DFT (r2SCAN) predicts that orthorhombic Zr3GeO in No. 63 has a calculated band gap of 0.00 eV.
hybrid DFT (HSE06) gives β-Y2Si2O7 in C2/m a calculated band gap of 6.59 eV.
DD-r2SCANH with spin-orbit coupling predicts that Zn2ScSbO6 in R3 has a calculated band gap of 5.57 eV.
HSE06+D3 gives hexagonal W17MoSe36 in No. 187 a calculated band gap of 1.21 eV.
In the lab, TiO2 (I41/amd) shows a band gap of 3.2 eV (anatase). evGW0 predicts that anatase (TiO2) has a calculated band gap of 4.09 eV.
hybrid DFT (HSE06) predicts that orthorhombic Ba2CdSe3 in No. 62 has a calculated band gap of 2.59 eV.
DFT (r2SCAN) gives Er4CuS3 in Pm-3m (remark: 4f levels left out) a calculated band gap of 0.00 eV.
In the lab, AgCuZnSnSe4 (alloy, I-4) shows a band gap of 1.12 eV (film). r2SCAN+rVV10 gives kesterite AgCuZnSnSe4 a calculated band gap of 0.11 eV.
When Cu2MgSiS4 (Pmn21) is measured, the optical gap is 3.2 eV (at an unstated temperature, by diffuse reflectance). HSE06+D3 gives orthorhombic Cu2MgSiS4 in No. 31 a calculated band gap of 3.25 eV.
DFT (r2SCAN) predicts that monoclinic Sr2V3O9 in No. 9 has a calculated band gap of 1.07 eV.
In experiments on Cu3TaS4 (P-43m), the optical gap is 2.7 eV (at an unstated temperature, by optical absorption). an optimally tuned hybrid with spin-orbit coupling predicts that sulvanite-type Cu3TaS4 has a calculated band gap of 3.23 eV.
hybrid DFT (HSE06) predicts that hexagonal VSe in No. 194 has a calculated band gap of 2.69 eV.
DFT (r2SCAN) predicts that monoclinic Lu2Cu3Ga in No. 8 (NSP calculation) has a calculated band gap of 0.00 eV.
HSE06 with spin-orbit coupling predicts that rhombohedral InSiS3 in No. 148 has a calculated band gap of 2.21 eV.
DFT (r2SCAN) predicts that rhombohedral CdAl4As4Se in No. 160 has a calculated band gap of 1.94 eV.
Experiment gives Sn2Nb2O7 (pyrochlore, Fd-3m) a band gap of 2.4 eV. hybrid DFT (HSE06) gives orthorhombic Sn2Nb2O7 in No. 36 a calculated band gap of 2.40 eV.
r2SCAN+rVV10 predicts that orthorhombic Sc7Si2Te2 in No. 44 has a calculated band gap of 0.00 eV.
As measured, InPO4 (orthorhombic, Cmcm) has a band gap of 4.5 eV. hybrid DFT (HSE06) gives orthorhombic InPO4 in No. 62 a calculated band gap of 4.88 eV.
DFT (r2SCAN) predicts that tetragonal HfAu2 in No. 139 has a calculated band gap of 0.00 eV.
hybrid DFT (HSE06) predicts that triclinic BaP8 in No. 2 has a calculated band gap of 1.38 eV.
hybrid DFT (HSE06) predicts that rhombohedral Ba2Hf7O16 in No. 148 has a calculated band gap of 5.71 eV.
r2SCANh predicts that tetragonal CaAg8Zn15Ga8S32 in No. 82 has a calculated band gap of 2.71 eV.
r2SCAN+rVV10 predicts that tetragonal ErScIn6 in No. 123 (remark: 4f levels left out) has a calculated band gap of 0.00 eV.
hybrid DFT (HSE06) predicts that tetragonal (XeF2)(IF5) in No. 87 has a calculated band gap of 4.85 eV.